DFT results

| Formula | Symmetry | Case | Functional | Remark | Result | observed |
|---|---|---|---|---|---|---|
| GaAl | R-3m | - | PBEsol | - | lattice constant a 2.880 Å; lattice constant c 14.09 Å | - |
| AgCu3O2 | R-3m | Hg substituting for Ag, 1 in 4 | PBE | doubtful | lattice constant a 5.720 Å; lattice constant c 9.622 Å | - |
| aluminum niobate | #30 | point defect Si_Al, 1 of 4 replaced | PBEsol | - | net spin moment of the cell 1 μB; largest spin moment on one atom 0.138 μB | - |
| calcium diantimonide | - | film, in (010) orientation,, t ≈ 9 Å, outermost Ca atoms replaced with Mg | PBE | - | work function 4.19 eV | - |
| ordered W0.5Mo0.5Si2 | #65 | neutral point defect V_W, 48-atom host supercell, chemical potentials taken from the elemental phases | PBE | doubtful: it includes the strain energy of another functional's geometry | formation energy 2.94 eV | - |
| GaAl5N6 | - | film, in (10-10) orientation,, thickness ≈ 9 Å, indexed as {11-20} in the underlying hexagonal cell | PBEsol | - | lattice constant a 5.024 Å; lattice constant b 5.409 Å; mean distance to the nearest neighbour 1.849 Å; height between the outermost atoms 7.929 Å | - |
| ordered Al0.5Ga0.5P | #115 | - | PBEsol | - | mean electronic relative permittivity 9.453; long-wavelength refractive index (mean over directions) 3.075 | - |
| MoWS2Se2 | P3m1 | neutral Mo vacancy (next to 3 S and 3 Se), 36-atom cell | r²SCAN+D3(BJ) | - | mean outward shift of the defect site's first shell of neighbours 0.037 Å; largest shift of a host atom 0.173 Å | - |
| CuPt-ordered InAs0.5Sb0.5 | - | - | vdW-DF-C09 | - | calculated band gap 0.00 eV | InAs0.5Sb0.5 (alloy, zinc blende, F-43m): band gap 0.11 eV (film, 5 K, magneto-infrared transmission) |
| ordered In0.25Al0.75 | #47 | (110) facet, t_film = 9.6 Å | PBE | - | surface energy 0.49 J/m2 | - |
| ordered Sn0.125Ge0.25Si0.625 | #156 | point defect Al_Ge (next to 1 Ge and 3 Si), 1 of 8 replaced | r2SCAN | - | substitution energy 0.13 eV | - |
| wurtzite indium antimonide | #186 | (11-20) facet, t_film = 11.4 Å | HSE06 | - | electron affinity 3.60 eV | InSb (F-43m): electron affinity 4.59 eV |
| Ga2O3 | - | (100) film, about 12 Å thick, with In for the outermost Ga | PBEsol | - | ionization energy 6.76 eV | - |
| ullmannite nickel antimony sulfide | - | (001) facet, t_film = 8.8 Å | LDA | doubtful: it includes the strain energy of another functional's geometry | surface energy 0.84 J/m2 | - |
| CuAgAl2S2Se2 | #1 | - | LDA | - | hole mass (harmonic mean over directions) 0.494 m_e; energy of mixing from CuAlSSe and AgAlSSe in the Cc structure 8.756 meV/atom | - |
| orthorhombic silicon disulfide | #72 | - | PBE+D3(BJ) | - | density 2.161 g/cm³; mean distance to the nearest neighbour 2.145 Å; lattice constant a 5.386 Å; lattice constant b 9.512 Å; lattice constant c 5.532 Å; mean distance from S to its 2 nearest neighbours 2.145 Å | density 2.04 g/cm³ (orthorhombic), a = 5.564 Å (structure determination, on the paper's own axes) |
| PdNiGe | #31 | (100) facet, t_film = 7.8 Å | PET-OMat-S (machine-learned potential) | - | surface energy 1.28 J/m2 | - |
| InS | P63/mmc | sheet, 3 layers | HSE06@PBE | - | calculated band gap 1.96 eV | bulk InS (orthorhombic, Pnnm): band gap 1.9 eV |
| LiAgCl2 | R3m | - | LDA | - | calculated widest gap near the Fermi level 2.022 eV; calculated gap between filled and empty levels 2.022 eV | - |
| SnSi2 | #156 | (11-20) facet, H-capped slab of thickness 4.1 Å | PBE | - | electron affinity 2.89 eV | - |
| mercury selenide | #154 | point defect Zn_Hg, 1 of 12 replaced | PBE | - | lattice constant c 9.942 Å; mean distance from the doped site to its 2 nearest neighbours 2.450 Å; change in volume per atom -3.474 % | - |
| ordered Sn0.5Si0.5O2 | #31 | - | r2SCAN | doubtful: it includes the strain energy of another functional's geometry | formation energy -2.26 eV/atom | - |
| strontianite (SrCO3) | Pnma | (001) surface, 12.6 Å film | LAK | - | electron affinity 0.40 eV | - |
| TaMo2 | #63 | - | PBEsol | - | lattice constant a 3.169 Å; lattice constant b 13.53 Å; lattice constant c 4.482 Å; density 12.89 g/cm³; mean distance to the nearest neighbour 2.706 Å; shortest distance between two atoms 2.686 Å | - |
| Janus PtSSe | P3m1 | sheet, 1 layer | PBE+D3(BJ) | doubtful | electron affinity 4.79 eV | - |
| aluminum | - | (111) facet, t_film = 14.0 Å | PET-MAD-S 1.6 (machine-learned potential) | - | surface energy 1.01 J/m2 | Al (fcc, Fm-3m): mean surface energy 1.1 J/m² |
| Nb2W3Mo2 | #160 | neutral point defect W_Mo (next to 4 Nb and 4 W), 28-atom host supercell, chemical potentials taken from the elemental phases | PBE | doubtful: it includes the strain energy of another functional's geometry | formation energy 0.09 eV | - |
| Ni3In2Sb2 | #8 | - | r2SCAN | - | density of states within about 0.2 eV of the Fermi level 0.442 states/eV per atom | - |
| Cu2AgSn | Fm-3m | - | PET-OMat-S (machine-learned potential) | - | volume 16.1 Å³/atom | - |
| manganese phosphide | #62 | (100) facet, t_film = 7.7 Å | PBEsol | - | work function 4.91 eV | - |
| Pb3CdSe4 | #166 | point defect Bi_Pb (site 1 of 2), 1 of 12 replaced | PBE | - | calculated gap between filled and empty levels 0.000 eV | - |
| SnGeSe2 | Pmc21 | neutral Sn vacancy, 32-atom cell, from the pure elements | SCAN | doubtful: it includes the strain energy of another functional's geometry | formation energy 1.87 eV | - |